DFT results

Compound	Space group	Case	experimental value	Functional	Remark	Result
ordered AlP0.5As0.5	R3m, no. 160	neutral antisite Al on the P sublattice, under +4.5% of biaxial strain in the (0001) plane ({111} on the underlying cubic axes), 28-atom cell	-	PBEsol	-	theoretical widest DOS gap near the Fermi level E_F 0.538 eV; theoretical energy separation between the highest filled and lowest empty states 0.353 eV
Hf2ZrS2Se4	Cm, no. 8	As-on-S substitution, 1 in 6	-	PET-OMat-S+D3(BJ) (machine-learned potential)	-	substitutional energy 2.54 eV
ReFe3	P63/mmc	Ti substituting for Re, 1 in 6	-	PBE	-	spin polarisation near the Fermi level -14.51 %; max. atomic spin moment m_s 0.338 μB
Ga3AlP2As2 (010) surface	Cm, no. 8	3.9 Å film	-	PBEsol	-	mean distance to the closest neighbouring atom 2.325 angstrom; extent of the slab's atomic coordinates along the surface normal 2.622 angstrom; shortest interatomic distance d_min 2.284 angstrom
ordered InSe0.5S0.5	P3m1, no. 156	Bi-on-Se substitution (site 1 of 4), 25% Bi	-	PBE+D3(BJ)	-	a 3.934 angstrom; cell parameter along the c axis 33.81 angstrom; average of the 3 shortest interatomic distances from the doping site 2.997 angstrom; volumetric strain based on volume per atom 1.503 %
MoCu2Rh	P-6m2	Mn substituting for Mo, 25% Mn	-	WC	-	density of states within about 0.4 eV of the Fermi energy 0.869 states/eV per atom
rutile TiO2	P42/mnm	(100) surface, 6.9 Å film	TiO2 (P42/mnm): ionisation energy = 8 eV ((110) face)	revPBE	-	ionisation energy 7.63 eV
rhombohedral WS2	-	two-dimensional structure, 2 layers	-	r2SCAN+D3(BJ)	doubtful	EA 3.96 eV